First-principles data

Calculations on monoclinic Au1 P3 Zn1 [C2/m, #12] (uniaxially strained by +3% along [100]) with DFT-PBEsol yield a lattice constant a of 6.142 Å, a lattice constant b of 14.70 Å, a lattice constant c of 4.612 Å, a density of 6.487 g/cm³, a mean distance to the nearest neighbour of 2.295 Å and a shortest distance from Au to its first shell of neighbours of 2.328 Å.
Calculations on rhombohedral Al1 O3 Ti1 [R32, #155] with DFT-PBEsol yield a lattice constant a of 4.991 Å, a lattice constant c of 13.10 Å, a density of 4.330 g/cm³, a mean distance to the nearest neighbour of 1.929 Å and a shortest distance from Al to another atom of 1.874 Å.
With DFT-PBEsol, we obtain for tetragonal Ba2 Bi1 O6 Y1 [P4/mmm, #123] a lattice constant a of 6.046 Å, a lattice constant c of 4.341 Å, a density of 6.995 g/cm³ and a mean distance to the nearest neighbour of 2.288 Å.
With r2SCAN+D3(BJ), we obtain for rhombohedral Al1 Bi1 Sb2 Te6 [R3m, #160] ((0001) biaxial strain, ε = +2.4%) a lattice constant a of 4.326 Å, a lattice constant c of 60.14 Å, a density of 6.365 g/cm³, a mean distance to the nearest neighbour of 2.992 Å, a shortest distance from Al to its first shell of neighbours of 2.806 Å and a longest distance from Al to its first shell of neighbours of 3.025 Å.
With DFT-PBEsol, we obtain for orthorhombic Ca1 H8 Mg3 [Immm, #71] (pressure: 6 GPa) a lattice constant a of 6.241 Å, a lattice constant b of 6.078 Å, a lattice constant c of 6.362 Å, a density of 1.666 g/cm³, a mean distance to the nearest neighbour of 1.885 Å and a shortest distance from H to its first shell of neighbours of 1.826 Å.
With DFT-PBEsol, we obtain for orthorhombic Hf1 O6 Si2 [C222, #21] a lattice constant a of 5.188 Å, a lattice constant b of 9.831 Å, a lattice constant c of 5.983 Å, a density of 3.598 g/cm³, a mean distance to the nearest neighbour of 1.657 Å and a shortest distance from Si to its first shell of neighbours of 1.621 Å.
With PBE+U, we obtain for RuV3O9 [C2/c] a lattice constant a of 14.43 Å, a lattice constant b of 7.065 Å, a lattice constant c of 10.29 Å and a β of the conventional cell of 126.2 °.
With DFT (r2SCAN), we obtain for monoclinic C8 Ta3 Ti4 V1 [C2/m, #12] (uniaxially strained by -1.2% along [001]) a lattice constant a of 10.72 Å, a lattice constant b of 6.195 Å, a lattice constant c of 5.284 Å, a density of 8.839 g/cm³, a mean distance to the nearest neighbour of 2.161 Å and a shortest distance from Ta to its first shell of neighbours of 2.183 Å.
With DFT-PBEsol, we obtain for orthorhombic C2 Ge2 Nb1 Si3 [Amm2, #38] a lattice constant a of 3.673 Å, a lattice constant b of 6.122 Å, a lattice constant c of 11.09 Å, a density of 4.613 g/cm³, a mean distance to the nearest neighbour of 2.035 Å and a shortest distance from Ge to its first shell of neighbours of 2.392 Å.
With DFT-PBE, we obtain for tetragonal Hf1 O8 Ti2 Zr1 [P422, #89] a lattice constant a of 5.110 Å, a lattice constant c of 4.904 Å, a density of 6.399 g/cm³ and a mean distance to the nearest neighbour of 1.931 Å.
With DFT-PBE, we obtain for monoclinic Ge1 Si3 Ti2 Zr2 [Pm, #6] ((100) biaxial strain, ε = +2.4%) a lattice constant a of 5.166 Å, a lattice constant b of 3.797 Å, a lattice constant c of 7.572 Å, a density of 5.234 g/cm³, a mean distance to the nearest neighbour of 2.589 Å and a shortest distance from Si to its first shell of neighbours of 2.464 Å.
With DFT-PBE, we obtain for monoclinic Ge2 Pb2 Sc1 Ta1 [C2, #5] ((100) biaxial strain, ε = +4.5%) a lattice constant a of 5.607 Å, a lattice constant b of 9.812 Å, a lattice constant c of 5.747 Å, a density of 9.759 g/cm³, a mean distance to the nearest neighbour of 2.892 Å and a shortest distance from Ge to its first shell of neighbours of 2.840 Å.
Calculations on D019 Fe3Sn [P6_3/mmc, #194] ((0001) biaxial strain, ε = +1%) with DFT-PBE yield a lattice constant a of 5.518 Å, a lattice constant c of 4.280 Å, a density of 8.422 g/cm³, a mean distance to the nearest neighbour of 2.548 Å, a shortest distance from Sn to its first shell of neighbours of 2.764 Å and a longest distance from Sn to its first shell of neighbours of 2.769 Å. When unstrained Fe3Sn (D0_19, P63/mmc) is measured, a = 5.46, c = 4.36 Å (phase stable 760-900 C).
With DFT-PBEsol, we obtain for monoclinic Cr1 Fe4 [C2/m, #12] (uniaxially strained by +3.6% along [001]) (remark: doubtful) a lattice constant a of 11.47 Å, a lattice constant b of 3.922 Å, a lattice constant c of 2.506 Å, a density of 8.199 g/cm³, a mean distance to the nearest neighbour of 2.413 Å and a shortest distance from Cr to its first shell of neighbours of 2.413 Å.
Calculations on monoclinic Hf1 O8 Ti3 [C2/m, #12] ((100) biaxial strain, ε = +4.5%) with DFT-PBEsol yield a lattice constant a of 8.769 Å, a lattice constant b of 6.299 Å, a lattice constant c of 4.863 Å, a density of 5.565 g/cm³, a mean distance to the nearest neighbour of 1.992 Å and a shortest distance from Ti to its first shell of neighbours of 1.973 Å.
Calculations on monoclinic Hf2 Li6 O7 [C2/c, #15] (uniaxially strained by +2.4% along [100]) with DFT-PBE yield a lattice constant a of 10.68 Å, a lattice constant b of 5.944 Å, a lattice constant c of 10.14 Å, a density of 5.360 g/cm³, a mean distance to the nearest neighbour of 2.009 Å and a shortest distance from Hf to its first shell of neighbours of 2.033 Å. In the lab, Hf2 Li6 O7 (C2/c) shows a = 10.416, b = 5.968, c = 10.159 Å (powder X-ray diffraction, on the paper's own axes).